Simulation summary

With r2SCAN meta-GGA, we obtain for a Si_Ga center (4-fold site) in monoclinic Ga₄VO₈ in No. 12 (1 in every 8 substituted) a ΔE_sub of -2.13 eV.
Calculations on tetragonal YbRu₂Si₂ in No. 139 with DFT (PBEsol) yield a V/N of 16.2 Å3/atom.
Calculations on an Au_Ga (q = 0) center (5-fold site) in tetragonal Ba₂AuGa₃Ge₄ in No. 115 (supercell size: 40 atoms, reference: pure elements) with r²SCAN+SOC (remark: doubtful: it includes the strain energy of another functional's geometry) yield an energy of formation of -0.57 eV.
Calculations on a (110) film of HfCu2In (about 9 Å thick, with Au for the outermost Cu) with rev-vdW-DF2 yield a computed electronic band gap of 0.00 eV.
Calculations on a Ga_Hg center (next to 3 S and 1 Te) in monoclinic Cd₂Hg₂S₃Te in No. 6 (1 in every 8 substituted) with GAM (remark: doubtful) yield a ΔE_sub of -0.67 eV.
Calculations on a Sb_S center (site 2 of 3) in monoclinic CaPS₃ in No. 14 (1 in every 24 substituted) with DFT (PBEsol) yield a net spin magnetisation per cell of 1 μ_B.
With HSE06 hybrid DFT, we obtain for an Ag_Pt center (11-fold site) in tetragonal MnPt₅P in No. 123 (1 in every 20 substituted) (remark: doubtful) a net spin magnetisation per cell of 19.54 μ_B.
Calculations on the (010) surface of Fe2Hf3Si4 in C2/m (5.8 Å film) with r2SCAN meta-GGA (remark: doubtful: the reference from which the result counts may be unsound) yield an E_surf of 1.99 J/m².
With PET-MAD-S 1.6+D3(BJ) (machine-learned potential), we obtain for a Rh_Al center in 3R-silver aluminate (1 in every 13 substituted) a ΔE_sub of 6.06 eV.
With PET-MAD-S 1.6 (machine-learned potential), we obtain for rhombohedral CsClF₆ in No. 166 a minimum optical phonon frequency ω_min at the Γ point (imaginary modes negative) of 39.79 cm⁻¹.
Calculations on a neutral Zn-on-V antisite in VCuZn6 in P4/mmm (32-atom cell, from the pure elements) with r2SCAN meta-GGA (remark: doubtful) yield an energy of formation of 0.17 eV.
Calculations on tetragonal Nb₃WMo₄ in No. 123 with DFT-LDA yield a density of electronic states g(E) within roughly 0.4 eV on either side of the Fermi level of 0.585 states/eV per atom.
Calculations on the (10-10) surface of Sc2TiB6 in P6/mmm (4.6 Å film) with r²SCAN+D3(BJ)-ATM yield a WF of 4.01 eV.
Calculations on a Sb_Ta (q = 0) center in tetragonal Ti₂TaSb in No. 131 (periodic cell with 32 atoms) with rev-vdW-DF2 yield a density of electronic states g(E) within roughly 0.4 eV on either side of the Fermi level of 1.097 states/eV per atom.
Calculations on the (100) surface of tetragonal Rb₂CaCl₂I₂ in No. 139 (10.6 Å thick) with DFT (PBEsol) yield a CBM depth below vacuum of 1.72 eV.
Calculations on wolframite-type gallium niobate with MACE-MPA-0 (machine-learned potential) yield a V/N of 11.1 Å3/atom. In the lab, GaNbO4 (C2) shows a volume of 12.59 Å³/atom (diffraction).
With DFT (PBEsol), we obtain for rhombohedral V₃Mo₄ in No. 148 a density of electronic states g(E) within roughly 0.4 eV on either side of the Fermi level of 0.724 states/eV per atom.
Calculations on a Vac_Ti (q = 0) center (site 1 of 2) in monoclinic Cu₂Ti₃O₈ in No. 12 (supercell size: 26 atoms, reference: pure elements) with WC (remark: not the ground state; doubtful: it includes the strain energy of another functional's geometry) yield an energy of formation of 11.64 eV.
With DFT (PBEsol), we obtain for the (11-20) surface of MoRu2Co in P-6m2 (8.1 Å film) a density of electronic states g(E) within roughly 0.2 eV on either side of the Fermi level of 1.177 states/eV per atom, a spin polarization near the Fermi level of -15.63 % and a largest atomic spin magnetic moment of 1.693 μ_B.
With r²SCAN+D3(BJ)-ATM, we obtain for a two-dimensional structure of monoclinic HfTiSSe₃ in No. 12 (2 layers thick) a CBM depth below vacuum of 5.48 eV.
Calculations on monoclinic In₂NP in No. 8 with HISS yield a computed largest eigenvalue gap in the neighborhood of the Fermi level of 0.234 eV and a computed E_gap (HOMO-LUMO) of 0.234 eV.
Calculations on the (11-20) surface of CoPt3 in R-3m (4.1 Å film) with HSE12s yield a density of electronic states g(E) within roughly 0.2 eV on either side of the Fermi level of 0.297 states/eV per atom, a spin polarization near the Fermi level of -17.76 % and a largest atomic spin magnetic moment of 2.616 μ_B.
With r2SCAN meta-GGA, we obtain for rhombohedral Sc₄PdNi₂Zn in No. 166 a V/N of 16.9 Å3/atom.
Calculations on a Vac_Si (q = 0) center (site 5 of 7) in monoclinic GeSi₁₃ in No. 5 (Ge-rich case, periodic cell with 56 atoms) with HSE06 hybrid DFT (remark: doubtful: it includes the strain energy of another functional's geometry) yield an energy of formation of 4.59 eV.